Simulation summary

vdW-DF3-opt2 run on galena (lead sulfide) finished: formation energy = -0.60 eV/atom [measured: formation enthalpy -100 kJ/mol (298 K)]
r2SCAN run on (210) Pb15SnTe16 surface (space group Im-3m) finished: surface energy = 0.27 J/m2
r2SCAN run on (110) NaInSe2 surface (space group I-42d) finished: adsorption energy of whole CH4 in r2SCAN = -0.14 eV
r2SCAN run on Ca3RuO6 (space group P2_1/c), neutral O vacancy, O-rich finished: formation energy = 0.85 eV
PBEsol run on (0001) La2C surface (space group R-3m) finished: surface energy = 0.44 J/m2
r2SCAN run on Pd2AuBi (space group Fm-3m) (remark: with spin-orbit coupling) finished: energy above competing phases = 53 meV/atom
DD-RSH-CAM with spin-orbit coupling run on cubic K2Sn2O3 finished: calculated excess of the least direct gap over the band gap by DD-RSH-CAM = 0.01 eV
an optimally tuned hybrid with spin-orbit coupling run on BaHf(BO3)2 (space group R-3c) finished: calculated band gap = 8.11 eV
HSE06+D3 run on rubidium stannate (Rb2SnO3) (space group Cmcm) finished: calculated least direct gap = 4.14 eV, calculated band gap with spin-orbit coupling = 4.14 eV, density = 5.08 g/cm³, energy above competing phases = -39 meV/atom
HSE06 run on Cu2CdGeSe3S (space group Cm) finished: volume = 22.5 Å³/atom
band alignment in G0W0 (on r2SCAN's bands) run on (11-20) PbHgO2 surface (space group R-3m), atoms: as cut, against: Si finished: ionisation energy by G0W0 = 5.47 eV, electron affinity by G0W0 = 3.25 eV, barrier for electrons from silicon by G0W0 = 1.37 eV, barrier for holes from silicon by G0W0 = -0.46 eV, limiting barrier from silicon by G0W0 = -0.46 eV
HSE06+TS (on r2SCAN+D4's structures) run on GaGeSe (space group R-3m), scheme: MBD-FI, parts: layers finished: exfoliation energy in HSE06+TS = 20.2 meV/Å²
r2SCAN run on Ag8Cd16AuAl7O32 (space group C2) finished: magnetic moment = 0.00 μB/atom
r2SCAN+U run on CaBi6V4O20 (space group P-1) finished: calculated band gap = 3.13 eV
r2SCAN+rVV10 run on lead(II) oxide (PbO) (space group Pmn2_1) finished: volume = 18.8 Å³/atom [measured: PbO (P4/nmm): volume 19.65 Å³/atom (30 K, diffraction)]
r2SCAN+rVV10 run on MgHgCd2S4 (space group I-42m) finished: density = 4.90 g/cm³, energy above competing phases = 29 meV/atom, cohesive energy = 3.04 eV/atom